DFT results

Within PBEsol, Mo3Ni (Pm-3m) (on the lattice of Fe3Ni) is found to have a mean NN distance of 2.461 angstrom and an average of the 12 shortest interatomic distances from the Mo site of 2.461 angstrom.
Within PBEsol, GaAl5P6 (Cm) (+3% biaxial strain in the (100) plane) is found to have a volume of 21.0 Å^3/atom.
Within PBEsol, intermetallic LiAg₇ (No. 225) (shear strain of +1.5% between the [001] and [110] directions) is found to have a strain energy of 0.690 meV/atom and a τ_shear of 0.876 GPa.
Within PBEsol, pyrophanite (MnTiO3) (R-3) (+2% uniaxial strain along [0001]) is found to have a unit-cell edge length a of 5.063 angstrom, a cell parameter along the c axis of 14.42 angstrom, a crystallographic density Dx of 4.693 g/cm^3, a mean NN distance of 1.926 angstrom, a minimum distance from Mn to its nearest neighbors of 2.074 angstrom and a longest center-to-vertex distance in the Mn coordination polyhedron of 2.224 angstrom. As measured, unstrained MnTiO3 (R-3) has a density of 4.604 g/cm³ (X-ray density). As measured, unstrained MnTiO3 (ilmenite, R-3) has a = 5.137 Å (298 K).
PbZrO3 (Amm2) (-1.6% biaxial strain in the (001) plane) was studied in CHGNet 0.3.0+D3(BJ) (machine-learned potential), where its strain energy equals 4.608 meV/atom and its mean in-plane stress σ∥ (positive = tensile) equals -3.095 GPa.
Within PET-OMAD-S (machine-learned potential), NaAgCl₂ (sodium silver chloride) (No. 38) is found to have a volume of 22.0 Å^3/atom.
Within r2SCAN, SrSnTi₂O₆ (strontium tin titanium oxide) (No. 99) is found to have a lowest zone-center optical phonon frequency (negative if imaginary) of -113.5 cm^-1.
Within r2SCAN, intermetallic NbW (No. 166) (remark: doubtful: it includes the strain energy of another functional's geometry) is found to have an E − E(Cmme) of 492.6 meV/atom.
Within SCAN, ZrNbN₂ (zirconium niobium nitride) (No. 123) is found to have a DOS within ~0.2 eV of EF of 0.417 states/eV per atom and a ⟨vF⟩ of 8.880 10⁵ m/s.
intermetallic TbNi₅Hg (No. 166) was studied in PBE, where its volume equals 14.4 Å^3/atom.
SnSi5Ge6 (P3m1) (+3% biaxial strain in the (0001) plane, other dimensions held) was studied in PET-OMat-S (machine-learned potential), where its strain energy equals 19.74 meV/atom and its mean in-plane stress σ∥ (positive = tensile) equals 4.267 GPa.
AgSrLaTeO6 (F-43m) was studied in HSE06, where its calculated band gap Eg equals 1.43 eV.
A 2D sheet of GeP (biaxial strain ε∥ = -0.5%) was studied in PBEsol, where its EA equals 4.01 eV.
Ti₂TaVSi₄ (titanium tantalum vanadium silicide) (No. 47) was studied in LDA+SOC, where its DOS within ~0.2 eV of EF equals 0.556 states/eV per atom.
intermetallic BaPt₅ (No. 191) (ε_biax = -1.5% in the (0001) plane, all other strains zero) was studied in r2SCAN, where its DOS within ~0.2 eV of EF equals 0.545 states/eV per atom and its mean in-plane stress σ∥ (positive = tensile) equals -5.431 GPa.
Within PET-OMat-S (machine-learned potential), ordered Cd₀.₅Hg₀.₅Te (No. 115) is found to have a bulk elastic modulus of 33 GPa.
SnCSi₆ (No. 111) (+2.25% uniaxial deformation along [001]) was studied in SevenNet-l3i5 (machine-learned potential), where its strain energy equals 1.963 meV/atom and its uniaxial stress (tension positive) equals 1.505 GPa.
AgCrSe2 (R3m) (+3% biaxial strain in the (11-20) plane) was studied in PBE, where its magnetization M equals 0.75 μB per atom. As measured, unstrained AgCrSe2 (hexagonal delafossite-type, polar R3m) has a saturation moment per atom of 0.7 μB (single crystal, in a saturating field, pulsed-field magnetization).
Within PBEsol, intermetallic La₂Ag₄CaCd (No. 123) is found to have a formation energy of -0.25 eV per atom.
ordered In₀.₅Ga₀.₅Sb (No. 166) was studied in PET-MAD-S 1.6 (machine-learned potential) (remark: without LO-TO splitting), where its top zone-centre optical mode equals 117 cm^-1.
PbLaTi₂O₆ (lead lanthanum titanium oxide) (No. 155) was studied in AM05, where its DOS within ~0.2 eV of EF equals 0.290 states/eV per atom.
Within EAM (force field), intermetallic AgCuAl (No. 156) is found to have a shear modulus (VRH average) of 37.22 GPa, a Hill-averaged Young's modulus of 101.2 GPa, an elastic constant C11 of 180.6 GPa, an elastic constant C12 of 95.32 GPa, an elastic constant C13 of 84.27 GPa and an elastic constant C33 of 192.5 GPa.
SiO2 (P6322) was studied in PBE0, where its calculated Eg^dir equals 8.051 eV. Experiment gives SiO2 (P42/mnm) an optical gap of 8.75 eV (single crystal, 290 K, optical absorption threshold).
Cu2Fe2AsSb (P4mm) was studied in PBEsol (remark: doubtful: it includes the strain energy of another functional's geometry), where its formation energy equals 0.00 eV per atom.
Within PW91, Ni2P (P-62m) is found to have a DOS within ~0.2 eV of EF of 0.643 states/eV per atom.
CuZn2O3 (R3) (at 5 GPa) was studied in PBEsol, where its unit-cell edge length a equals 5.491 angstrom, its cell parameter along the c axis equals 15.59 angstrom, its crystallographic density Dx equals 5.931 g/cm^3, its mean NN distance equals 1.933 angstrom and its average of the 4 shortest interatomic distances from the Cu site equals 1.939 angstrom.
Within PBE+D3(BJ), Mo3WS8 (Pmm2) (+1.6% biaxial strain in the (010) plane) is found to have a unit-cell edge length a of 3.200 angstrom, a b-axis length of 12.02 angstrom, a cell parameter along the c axis of 5.543 angstrom, a crystallographic density Dx of 5.670 g/cm^3, a mean NN distance of 2.411 angstrom and a minimum distance from Mo to its nearest neighbors of 2.410 angstrom.
Within revPBE+D3(BJ), ZnO (P42/mnm) is found to have a volume of 12.6 Å^3/atom. In the lab, ZnO (P63mc) shows a volume of 11.90 Å³/atom (293 K, diffraction).
Within r2SCAN, ordered In₀.₈Al₀.₂As (No. 160) is found to have a calculated Eg^dir of 0.416 eV.
Within PBE, PbHg₄S₅ (lead mercury sulfide) (No. 44) (under biaxial strain of -2% in the (100) plane) is found to have a longest center-to-vertex distance in the S coordination polyhedron of 2.858 angstrom and an out-of-plane strain ε⊥ for the (100) orientation of 2.165 %.
Within r2SCAN+D3(BJ), a sheet of BP is found to have a calculated Eg^dir of 1.096 eV.
ordered In₁.₅Al₀.₅O₃ (No. 146) was studied in revTPSS, where its CBM effective mass equals 0.20 m_0.